Simulation summary

actinium nitride (AcN) in #186 by PET-OMat-S (machine-learned potential) (remark: without LO-TO splitting) -> highest zone-center phonon 399 cm-1
CuGaSeTe in #123 by MACE-MPA-0 (machine-learned potential) (remark: without LO-TO splitting) -> highest zone-center phonon 121 cm-1
titanium dioxide (TiO2) in #154, (11-20) biaxial strain, ε = +2.4% by PBEsol (remark: without LO-TO splitting) -> highest zone-center phonon 967 cm-1 [expt.: unstrained TiO2 (rutile, P42/mnm): highest zone-centre phonon 24.78 THz (B2g mode, Raman scattering)]
InBi in Fm-3m by PET-OMat-S (machine-learned potential) (remark: without LO-TO splitting) -> highest zone-center phonon 80 cm-1
BaGaGeH in #156 by PBE (remark: without LO-TO splitting) -> highest zone-center phonon 1094 cm-1
Co2NiCu in #139 by PET-OMat-S (machine-learned potential) (remark: without LO-TO splitting) -> highest zone-center phonon 265 cm-1
niobium diselenide (NbSe2), isolated sheet, biaxial strain ε_∥ = +2.4% by GFN1-xTB (tight binding) (remark: without LO-TO splitting) -> highest zone-center phonon 242 cm-1
CuGaTi2Se6 in #123 by MACE-MPA-0 (machine-learned potential) (remark: without LO-TO splitting) -> highest zone-center phonon 233 cm-1
Ti4CN3 in #47 by LDA (remark: without LO-TO splitting) -> highest zone-center phonon 669 cm-1
InGe in I-4m2 by PBEsol (remark: without LO-TO splitting) -> highest zone-center phonon 153 cm-1
willemite-II silicon nitride, -2% uniaxial strain parallel to [111] by PBEsol (remark: without LO-TO splitting) -> highest zone-center phonon 942 cm-1 [expt.: unstrained Si3N4 (beta, P63/m): highest zone-centre phonon 1045 cm⁻¹ (ceramic, 300 K, micro-Raman)]
antimony telluride (Sb2Te3), isolated sheet, biaxial strain ε_∥ = -1% by PET-MAD-S 1.6 (machine-learned potential) (remark: without LO-TO splitting) -> highest zone-center phonon 183 cm-1
Hg3Zn5Te8 in P3m1 by Stillinger-Weber (force field) (remark: without LO-TO splitting) -> highest zone-center phonon 272 cm-1
TiNbSe4 in #65 by MACE-MPA-0 (machine-learned potential) (remark: without LO-TO splitting) -> highest zone-center phonon 245 cm-1
ordered Cd0.5Hg0.5S in #156 by LDA (remark: without LO-TO splitting) -> highest zone-center phonon 320 cm-1
LaZn in Pm-3m by PBEsol (remark: without LO-TO splitting) -> highest zone-center phonon 121 cm-1
open-framework silicon (Si24), under biaxial strain of -2.25% in the (001) plane, other dimensions fixed by spline MEAM (force field) (remark: without LO-TO splitting) -> highest zone-center phonon 638 cm-1 [expt.: unstrained Si (diamond, Fd-3m): highest zone-centre phonon 521 cm⁻¹ (Raman scattering)]
Zr2FeAu3 in #166 by EAM (force field) (remark: without LO-TO splitting) -> highest zone-center phonon 233 cm-1
CaPbTi2O6 in #99, under an applied pressure of 2.5 GPa by PBE (remark: without LO-TO splitting) -> highest zone-center phonon 827 cm-1
Ga3AlN2P2 in Cmm2, +1.2% biaxial strain in the (001) plane by PBEsol (remark: without LO-TO splitting) -> highest zone-center phonon 537 cm-1
WSSe, isolated sheet, biaxial strain ε_∥ = +0.8% by PBEsol (remark: without LO-TO splitting) -> highest zone-center phonon 415 cm-1
Ca2VN3 in #15, under an applied pressure of 4 GPa by PBEsol (remark: without LO-TO splitting) -> highest zone-center phonon 959 cm-1
CdZnSe2 in P3m1 by PET-OMAD-S+D3(BJ) (machine-learned potential) (remark: without LO-TO splitting) -> highest zone-center phonon 220 cm-1
YSc2GaN4 in #119 by PET-OMat-S (machine-learned potential) (remark: without LO-TO splitting) -> highest zone-center phonon 577 cm-1